1. Cu₂O (space group Imma): DFT (PBEsol) cell volume per atom 12.5 Å3/atom [experiment: Cu2O (Pn-3m): volume = 12.96 Å³/atom (diffraction)]
2. rhombohedral Al₄C₃ (space group R-3m), strained +1.2% in shear between [1-100] and [11-20]: HSE06 hybrid DFT average nearest-neighbor distance 1.958 angstrom, minimum first-shell coordination distance d_min of Al 1.912 angstrom, distance from aluminum to the furthest atom in its first coordination sphere 2.178 angstrom
3. Fe₃Pt₂Pd₃ (space group P-4m2), (001) plane strained biaxially by +4.5%: DFT (PBEsol) magnetization M 1.33 μB per atom
4. LaPtPdIn₂ (space group P4/nmm), strained +1.5% in shear between [110] and [001]: r2SCAN meta-GGA (remark: doubtful: it relaxed to a cell whose proportions differ from the given one's by over 8%) N(E) within ~0.2 eV of EF 0.682 states/eV per atom, strain energy per atom -0.559 meV atom⁻¹, shear component of the stress tensor -0.032 GPa
5. Ag2ZnSiSSe3 (space group Cm), Cm order with 50% unlike pairs: r2SCAN meta-GGA total energy with respect to the Cm configuration with 67% unlike-atom pairs -20.67 meV atom⁻¹
6. Sc₅RhNi₄ (space group P4/mmm): OFR2 (remark: doubtful: it includes the strain energy of another functional's geometry) formation energy -0.59 eV per atom
7. Cs2NaCoC6N6 (space group Fm-3m): DD-r2SCANH calculated lowest direct bandgap 9.937 eV
8. HfCoGa₂ (space group Cmcm), (100) plane strained biaxially by +2%: HSE06 hybrid DFT N(E) within ~0.2 eV of EF 0.316 states/eV per atom
9. PtSi₂ (space group Pnnm), same cell size and shape as PtGe₂: TPSS N(E) within ~0.2 eV of EF 0.377 states/eV per atom
10. CaSn₂Te₃ (space group Immm): HSE06 hybrid DFT calculated lowest direct bandgap 1.031 eV, hole effective mass (harmonic mean over directions) 0.138 m₀
11. WGa₁₂ (space group Im-3), same cell size and shape as WAl₁₂: r2SCAN meta-GGA calculated bandgap 0.00 eV
12. TiCu2Al (space group P4/mmm): HSE06 hybrid DFT N(E) within ~0.2 eV of EF 0.377 states/eV per atom, spin polarisation near the Fermi level 3.92 %, highest spin moment of any atom 0.860 μB
13. In₅AlP₂As₄ (space group P4mm), under uniaxial strain of +1% in the [110] direction: HSE06 hybrid DFT N(E) within ~0.4 eV of EF 0.352 states/eV per atom
14. BiAsSe₃ (space group P2₁/m): DFT (PBEsol) formation energy -0.21 eV per atom
15. Co₄AgRu₅ (space group P4/mmm): r2SCAN meta-GGA (remark: doubtful) formation energy 0.32 eV per atom
16. Ti₂FeCu₉ (space group P4/mmm): PET-OMat-S (machine-learned potential) lowest Γ-point phonon frequency excluding acoustic modes (imaginary reported as negative) 70.94 cm⁻¹
17. Li₄HF₃ (space group Pm-3m), under uniaxial strain of +0.75% in the [111] direction: WC cell volume per atom 8.2 Å3/atom
18. CClN (space group Imm2): DFT-LDA formation energy 0.31 eV per atom
19. BaMgZn₂ (space group R3m): TM (remark: doubtful: it includes the strain energy of another functional's geometry) formation energy -0.06 eV per atom
20. Mn₅Fe₂Pt₇ (space group P4/mmm): mBEEF (remark: not the ground state) N(E) within ~0.4 eV of EF 0.515 states/eV per atom, spin polarisation near the Fermi level -41.62 %, highest spin moment of any atom 4.105 μB
21. Mo2Cr3 (space group I4/mmm): MS-B86bl calculated bandgap 0.00 eV
22. Ba₃In₂P₄ (space group C2/c): r2SCAN meta-GGA cell volume per atom 30.4 Å3/atom
23. Zr₃W₂ (space group I4/mmm), under uniaxial strain of -1.6% in the [001] direction: OFR2 N(E) within ~0.2 eV of EF 1.475 states/eV per atom, strain energy per atom 1.620 meV atom⁻¹, uniaxial stress σ (positive in tension) -1.306 GPa
24. In₃GaAl₂Sb₅P (space group Cm): PET-MAD-S 1.6 (machine-learned potential) lowest Γ-point phonon frequency excluding acoustic modes (imaginary reported as negative) 37.34 cm⁻¹
25. C₁₈H₁₂Br₄ (space group P-1), +2.4% (001) biaxial strain, out-of-plane dimension fixed: HSE06+D3 calculated bandgap 2.25 eV
26. BaVMnP₂ (space group F222): r2SCAN meta-GGA (remark: not the ground state; doubtful: the cell isn't fully relaxed) cell volume per atom 20.7 Å3/atom
27. Ba₂GaSnAs (space group P2₁/m): MACE-MPA-0 (machine-learned potential) lowest Γ-point phonon frequency excluding acoustic modes (imaginary reported as negative) 37.46 cm⁻¹
28. PtAuAg₂ (space group R-3m), under uniaxial strain of -2.4% in the [0001] direction: PET-MAD-S 1.6 (machine-learned potential) cell volume per atom 16.6 Å3/atom
29. In₃CuO (space group P4/mbm): DFT (PBEsol) 589 nm reflectivity 68.09 %, n(589 nm) 2.003, k (589 nm) 4.011, n(193 nm) 0.845, k (193 nm) 1.705, lowest Γ-point phonon frequency excluding acoustic modes (imaginary reported as negative) -217.2 cm⁻¹
30. ScGaN2 (space group P-3m1), on the lattice of InGaN2: HSE06 hybrid DFT calculated lowest direct bandgap 2.014 eV, median optical transition energy 6.431 eV
31. La₂PdZnO₆ (space group R-3): PBEsol+SOC calculated lowest direct bandgap 1.475 eV
32. Hf4Fe4Cu2Rh2AlIn3 (space group Fmm2), +1% biaxial strain in the (001) plane, other dimensions held: DFT (PBEsol) N(E) within ~0.4 eV of EF 0.673 states/eV per atom, spin polarisation near the Fermi level 3.61 %, strain energy per atom 3.356 meV atom⁻¹, average of the two in-plane principal stresses (tension taken as positive) 2.879 GPa